DFT results

GeBr<sub>4</sub> [I-42m, #121], pressurized to 6 GPa | r²SCAN+D3(BJ) | average electron effective mass 0.63 mₑ
Ca2MnS3 [P-3m1], on the lattice of Ca2MgS3 | HSE06 | theoretical E<sub>g</sub> 2.37 eV
SiP [R-3m, #166] | vdW-DF-C09 | G<sub>Hill</sub> 34.32 GPa | Young's modulus (Voigt–Reuss–Hill average) 81.56 GPa | C11 161.4 GPa | C12 31.20 GPa | C13 10.89 GPa | C33 43.89 GPa
alpha-Ta2C [P-3m1] | LDA | mean atomic volume 13.3 Å³ per atom [measured: volume 13.77 Å³/atom (293 K, diffraction)]
Hf<sub>3</sub>VC<sub>3</sub>N [R3m, #160] | PBEsol+DMFT | theoretical E<sub>g</sub> 0.00 eV
TiBrI<sub>2</sub> [Ama2, #40], +1% [010] uniaxial strain | LDA | theoretical E<sub>g</sub> 0.00 eV
Sc<sub>2</sub>In<sub>2</sub>Al<sub>3</sub>As<sub>7</sub> [Cm, #8] | TASK | electronic density of states near the Fermi level (within about 0.4 eV) 0.231 states/eV per atom
UFeGa<sub>5</sub> [P4/mmm, #123] | PBEsol | mean atomic volume 16.6 Å³ per atom